First-principles data

Crystal  Symmetry  System  measured  Method  Remark  Result
wurtzite AlN alloyed with Mg and Hf at 4.17% and 4.17% of the cation sites, respectively  -  stress-free, one quasi-random Al44Mg2Hf2N48 cell  -  r2SCAN+rVV10  not checked against measurements  lattice constant a 3.136 Å; lattice constant c 4.991 Å
wurtzite GaN with Zn on 25% of the cation sites and Zr on 25% of the cation sites  -  stress-free, one quasi-random Ga24Zn12Zr12N48 cell  -  HSE06  not checked against measurements  lattice constant a 3.328 Å; lattice constant c 5.208 Å
BN  F-43m  -  a = 3.616 Å (zincblende, X-ray powder diffraction)  PBEsol  -  lattice constant a 3.607 Å
layered hexagonal (held flat) AlN with Mg on 16.7% of the cation sites and V on 8.33% of the cation sites  -  stress-free, one quasi-random Al36Mg8V4N48 cell  -  r2SCAN  not checked against measurements  lattice constant a 3.343 Å; lattice constant c 4.160 Å